| formula | symmetry | case | method | remark | result | lab value |
|---|---|---|---|---|---|---|
| rhombohedral ZnGeN2 | R3m, rhombohedral | [11-20], [1-100] shear strain component = +0.75% | revPBE+D3(BJ) | - | min. optical phonon freq. at Γ (imag. as negative) 115.4 cm^-1 | - |
| tetragonal Sr2TiHfO6 | I4/m, tetragonal | - | DFT-PBE | - | formation energy per atom -3.2 eV atom⁻¹ | - |
| tetragonal ThOs2Si2 | I4/mmm, tetragonal | - | DFT-r2SCAN | without LO-TO splitting | maximum zone-center phonon frequency (no LO-TO splitting) 398 cm^-1 | - |
| trigonal Al3P2As | P3m1, trigonal | - | PET-OMAD-S (machine-learned potential) | - | elastic stiffness coefficient c44 35.41 GPa | - |
| rocksalt LaTe | - | (110) biaxial strain, ε = -1.5% | DFT-PBEsol | - | atomic volume 32 Å3/atom | unstrained LaTe (Fm-3m): volume = 33.32 Å³/atom (diffraction) |
| monoclinic InAgO | C2/c, monoclinic | - | DFT-PBEsol | - | crystallographic density D_x 6.976 g/cm³; average nearest-neighbor distance ⟨d_NN⟩ 2.156 angstrom; unit cell dimension a 6.244 angstrom; lattice parameter b 7.827 angstrom; lattice parameter c 9.305 angstrom; β (conventional cell) 91.81 deg | - |
| orthorhombic ScNbSn4 | F222, orthorhombic | (010) biaxial strain, ε = +2% | PET-OMat-S (machine-learned potential) | - | strain energy 10.04 meV per atom; mean in-plane stress σ_∥ (positive = tensile) 3.427 GPa | - |
| NbTi3O8 | P63mc | - | DFT-r2SCAN | - | formation energy per atom -3.1 eV atom⁻¹ | - |
| 1T-HfS2 | P-3m1 | - | DFT (LDA) | - | direction-averaged hole mass m_h (harmonic mean) 0.536 mₑ | - |
| rhombohedral SnSi5C6 | R3, rhombohedral | - | DFT-PBE | - | direction-averaged hole mass m_h (harmonic mean) 0.629 mₑ | - |
| monoclinic TlCrMn2O6 | P2_1/c, monoclinic | - | DFT-r2SCAN | - | maximum local spin moment 3.780 Bohr magnetons | - |
| tetragonal TiGeO4 | P-42_1m, tetragonal | - | DFT-r2SCAN | - | calculated E_g^dir 1.969 eV | - |
| CaFeF4 | I4/mcm | +2.4% biaxial strain in the (001) plane | DFT-PBEsol | - | unit cell dimension a 5.463 angstrom; lattice parameter c 10.37 angstrom; crystallographic density D_x 3.688 g/cm³; average nearest-neighbor distance ⟨d_NN⟩ 2.052 angstrom; shortest center-to-vertex distance in the Fe coordination polyhedron 1.992 angstrom; longest Fe–X distance (X = first-shell neighbor) 1.992 angstrom | - |
| trigonal ordered GaSe0.75S0.25 | P3m1, trigonal | - | GW (G0W0 from PBE) | - | calculated E_g^dir 1.789 eV | - |
| rhombohedral RbHg2BO3F2 | R32, rhombohedral | - | HSE06@PBE | - | calculated E_g^dir 3.238 eV | - |
| zincblende InP | - | - | DFT-HSE06 | - | calculated electronic band gap 1.1 eV | band gap = 1.34 eV (zinc blende, 300 K) |
| monoclinic FePtGe2 | P2_1, monoclinic | under biaxial strain of +2.4% in the (001) plane, other dimensions fixed | WC | - | calculated electronic band gap 0.0 eV | - |
| tetragonal VW2Ge3Si3 | I4mm, tetragonal | - | DFT-PBEsol | - | electronic density of states near the Fermi level (within about 0.2 eV) 0.301 states/eV per atom | - |
| trigonal W3TaS7Se | P3m1, trigonal | constrained to the W3VS7Se lattice | DFT (LDA) | - | electronic density of states near the Fermi level (within about 0.4 eV) 0.181 states/eV per atom | - |
| beta-InSe | P6_3/mmc, hexagonal | under biaxial strain of +1.6% in the (0001) plane, other dimensions fixed | MACE-MPA-0+D3(BJ) (machine-learned potential) | - | min. optical phonon freq. at Γ (imag. as negative) 16.62 cm^-1 | - |
| orthorhombic NaLiAl2S4 | C222_1, orthorhombic | - | MACE-MPA-0 (machine-learned potential) | - | min. optical phonon freq. at Γ (imag. as negative) 28.43 cm^-1 | - |
| cubic NbN | - | constrained to the ZrN lattice | DFT-PBEsol | - | electronic density of states near the Fermi level (within about 0.2 eV) 0.526 states/eV per atom; average Fermi velocity 7.787 10⁵ m/s; modulus of rigidity (Hill average) 92.13 GPa; isotropic Young's modulus in the Voigt–Reuss–Hill (VRH) scheme 238.0 GPa; elastic stiffness coefficient c11 380.2 GPa; elastic stiffness coefficient c12 95.80 GPa | unstrained NbN (Fm-3m): shear modulus = 165 GPa (Voigt average of elastic constants measured by neutron scattering), Young's modulus = 400 GPa (sound velocity), C11 = 608 GPa (295 K, neutron scattering), C12 = 134 GPa (295 K, neutron scattering) |
| LiInPCl | R3m | - | PBE+D3(BJ) | without LO-TO splitting | maximum zone-center phonon frequency (no LO-TO splitting) 323 cm^-1 | - |
| WVSe4 | P-6m2 | - | PBE+D3(BJ) | - | electronic density of states near the Fermi level (within about 0.2 eV) 0.244 states/eV per atom; spin polarisation in the vicinity of the Fermi level -31.02 %; maximum local spin moment 0.822 Bohr magnetons | - |